{"compound": "trigonal Ti9C2N4(01-14) surface", "space_group": "P-3c1", "method": "r2SCAN", "surface energy [J m-2]": 2.5}
{"compound": "orthorhombic LiDyO2", "space_group": "Pnma", "method": "r2SCAN", "remark": "4f levels left out", "theoretical E_gap [eV]": 5.3}
{"compound": "MgZr2N3", "space_group": "C2/m", "system": "neutral N vacancy", "method": "r2SCAN", "vacancy-induced change in total magnetic moment [μB]": 0.00}
{"compound": "monoclinic Tm2CuGe2O8", "space_group": "Cm", "method": "HSE06", "crystallographic density Dx [g cm⁻³]": 7.34, "decomposition energy (negative if stable) [meV atom⁻¹]": 10}
{"compound": "half-Heusler MgCuSb", "space_group": "F-43m", "system": "elements: metals", "method": "r2SCAN", "minimum anti-site pair energy [eV]": 2.29}
{"compound": "tetragonal MgCdGe2As4", "space_group": "I-4", "system": "Cu interstitial", "method": "a hydrogen-like model (on r²SCAN+rVV10's band mass)", "remark": "a hydrogen-like estimate", "donor ionisation energy (EC − ED) [eV]": 0.01, "deepest defect energy level (above the VBM or below the CBM, whichever is closer) [eV]": 0.01}
{"compound": "enargite Cu3AsS4", "observed": "band gap 1.24 eV", "method": "HSE06", "theoretical E_gap [eV]": 1.3}
{"compound": "La3NbO7", "space_group": "Cmcm", "system": "(201) surface", "method": "r2SCAN", "surface energy [J m-2]": 1.1}
{"compound": "chalcopyrite ZnSiAs2", "observed": "density 4.7 g/cm³ (chalcopyrite)", "method": "r2SCAN", "crystallographic density Dx [g cm⁻³]": 4.71, "decomposition energy (negative if stable) [meV atom⁻¹]": -107, "E_coh per atom [eV per atom]": 3.24}
{"compound": "rhombohedral Fe3CoGa", "space_group": "R-3m", "method": "r2SCAN", "bulk elastic modulus [GPa]": 168}
{"compound": "MnCoP2", "space_group": "Pmc21", "method": "r2SCAN", "shear modulus [GPa]": 127, "modulus of elasticity in tension [GPa]": 302}
{"compound": "monoclinic Zr6Nb2O17", "space_group": "C2", "method": "r2SCAN", "crystallographic density Dx [g cm⁻³]": 6.18, "decomposition energy (negative if stable) [meV atom⁻¹]": 20, "E_coh per atom [eV per atom]": 7.30}
{"compound": "triclinic PdZn7Ge8As12P4", "space_group": "P1", "method": "r2SCAN", "crystallographic density Dx [g cm⁻³]": 5.15, "decomposition energy (negative if stable) [meV atom⁻¹]": 48, "E_coh per atom [eV per atom]": 3.13, "D(EF) [per eV per atom]": 0.25}
{"compound": "β-TaON", "method": "r2SCAN", "bulk elastic modulus [GPa]": 292}
{"compound": "monoclinic C6H5O4N2F", "space_group": "P2_1/c", "observed": "volume 10.24 Å³/atom (294 K, diffraction)", "method": "r²SCAN+rVV10", "average volume per atom [Å^3/atom]": 9}
{"compound": "monoclinic KSrBi2(101) surface", "space_group": "C2/m", "method": "r2SCAN", "workfunction [eV]": 2.8}